Calculated properties

HfTi3O8 (Pmmm, no. 47) was studied in LAK (remark: doubtful: it includes the strain energy of another functional's geometry), where its formation energy equals -3.5 eV/atom.

ScSn3Si4 (Pm-3m) (+0.75% biaxial strain in the (001) plane) was studied in DFT (PBE), where its volume equals 23 Å³/atom.

In2TeSe (R3m) was studied in PET-OMAD-S+D3(BJ) (machine-learned potential), where its volume equals 30 Å³/atom.

InGa3S4 (P3m1, no. 156) (+1% (0001) biaxial strain) was studied in r2SCAN+D3(BJ), where its volume equals 23 Å³/atom.

Within DFT (PBEsol), a 2D sheet of Sn2ZrPtS4Se4 (+0.75% in-plane uniaxial strain perpendicular to the shortest lattice vector) is found to have an electron affinity of 5.3 eV.

LaSc2AlN4 (P2/m, no. 10) was studied in DFT (PBE), where its lowest optical phonon at the zone centre (negative if imaginary) equals -165.3 cm⁻¹.

Within DFT-LDA, SiGe (P-3m1, no. 164) (+4.5% (0001) biaxial strain) is found to have a calculated band gap of 0.0 eV. Experiment gives Si0.5Ge0.5 (alloy, amorphous) an optical gap of 1.43 eV (film, hydrogenated a-Si,Ge:H, about 50 at.% Ge, magnetron sputtered, Tauc plot).

WMo3O12 (Pm, no. 6) (ε_[100] = +1.5%, uniaxial) was studied in PBE+rVV10L, where its hole mass (harmonic mean over directions) equals 1.825 m_e.

Within DFT (r2SCAN), Cs2SiF6 (Fm-3m) is found to have a volume of 19 Å³/atom. Experimentally, it has a volume of 19.52 Å³/atom (diffraction).

Ga2AsSb (Pmm2, no. 25) (biaxially strained by +2.4% in the (100) plane, cell otherwise fixed) was studied in DFT (PBE), where its mean distance to the nearest neighbour equals 2.593 Å, its shortest distance from As to its first shell of neighbours equals 2.549 Å and its longest distance from As to its first shell of neighbours equals 2.586 Å.

MnBr2 (P42/mnm) was studied in vdW-DF-C09 (remark: not the ground state), where its lowest optical phonon at the zone centre (negative if imaginary) equals -36.57 cm⁻¹.

Al2PAs (R3m) was studied in DFT (r2SCAN), where its electron effective mass equals 0.32 m_e.